First-principles data

crystal	space group	system	theory	remark	result	measured
CaV2O6	C2/m, no. 12	-	r²SCAN+rVV10	-	magnetic moment 0.00 Bohr magnetons per atom	-
Na2Ca4(O2)5	P21/c	-	DFT (r2SCAN)	-	volume per atom 12.5 Å³ per atom	-
Ag2Al6AsP3S4	Pm, no. 6	-	DFT (r2SCAN)	-	m_h* along the heaviest direction 4.61 m_0; energy separation between the highest and second-highest valence bands at the VBM k-point 0.21 eV; minimum energy spacing between the highest and second-highest valence bands near the band edge 0.04 eV; energy separation between the VBM and the opposite-spin valence band edge 0.00 eV	-
Zn7Al2Ge7As16	P-4, no. 81	no spin	hybrid DFT (HSE06)	-	calculated density 5.04 g/cm^3	-
Ba2Cu2Te	R-3m, no. 166	-	DFT (r2SCAN)	-	modulus of rigidity (G) 17 GPa; Young's modulus of elasticity 44 GPa	-
InGa3O6	P-1, no. 2	start: r²SCAN, carriers: electrons	G₀W₀@r²SCAN, with spin-orbit coupling where it matters, averaged at 300 K, over all directions	-	mean effective mass of conduction electrons from one-shot GW 0.26 m_0	-
NaLi4CuAs2	P63mc	-	DFT (r2SCAN)	-	volume per atom 15.9 Å³ per atom	-
GeSi3O7	P32, no. 145	-	evGW0	-	calculated energy gap 3.81 eV	-
Ca2ZnN2	I4/mmm, no. 139	-	the study of doping limits (r²SCAN, against HSE06's band edges)	-	p-type doping limit above the VBM 0.42 eV; CBM energy minus n-type Fermi-level pinning energy -0.93 eV	-
Sr2SbO2(PO4)	P21, no. 4	-	DFT (r2SCAN)	-	calculated density 4.38 g/cm^3; cohesive energy of the solid 5.37 eV/atom	-
Sr3Cl2F4	I4/mmm, no. 139	-	DFT (r2SCAN)	-	calculated density 4.07 g/cm^3; energy relative to competing phases 2 meV/atom; cohesive energy of the solid 5.10 eV/atom	-
SrB2Se4	P21/c, no. 14	-	DFT (r2SCAN)	-	calculated density 4.51 g/cm^3; energy relative to competing phases 20 meV/atom; cohesive energy of the solid 4.28 eV/atom	-
Ti2GaAl(110) surface	P4/mmm, no. 123	-	DFT (r2SCAN)	-	E_vac − E_F 4.11 eV	-
GdBi15Te15Se16S	P1, no. 1	-	r²SCAN+rVV10	-	calculated density 7.22 g/cm^3; energy relative to competing phases 67 meV/atom; cohesive energy of the solid 2.99 eV/atom	-
Na2Pt3P	R-3m	(0001) surface	DFT (r2SCAN)	on (0001), O next to Na and Pt, H to Pt	final-state energy for H2O dissociation onto adjacent sites (r2SCAN) -0.03 eV	-
RbAgCuTaS4	Ama2, no. 40	-	DFT (r2SCAN)	-	modulus of rigidity (G) 8 GPa; Young's modulus of elasticity 21 GPa	-
LaNi2Rh3	P6/mmm	(11-21) surface, no spin	DFT (r2SCAN)	-	E_vac − E_F 4.15 eV	-
MnP-type IrSi(011) surface	Pnma, no. 62	-	DFT (r2SCAN)	-	E_ads of H2O (r2SCAN) -0.75 eV; E_ads of NH3 (r2SCAN) -1.25 eV; r²SCAN relative adsorption energy ΔΔE_ads(H2O − NH3) 0.50 eV	-
CaAgPO4	Cmcm	(111) surface	DFT (r2SCAN)	-	ionization potential 5.13 eV	-
SrAgScTeO6	Pc	-	DFT (r2SCAN)	-	bulk modulus K 158 GPa	-
Pd9Zn3B	P-3m1, no. 164	-	DFT (r2SCAN)	-	bulk modulus K 167 GPa	-
alpha-BaCu2S2	-	-	DFT (r2SCAN)	-	volume per atom 19.3 Å³ per atom	volume = 19.51 Å³/atom (diffraction)
ScGeO3	P-31m, no. 162	-	hybrid DFT (HSE06)	-	calculated smallest direct band-gap energy E_g,dir 5.16 eV; bandgap calculated with spin–orbit coupling (SOC) 4.32 eV	-
RhGeTe	P21/c, no. 14	-	r²SCAN+rVV10	-	volume per atom 19.9 Å³ per atom	-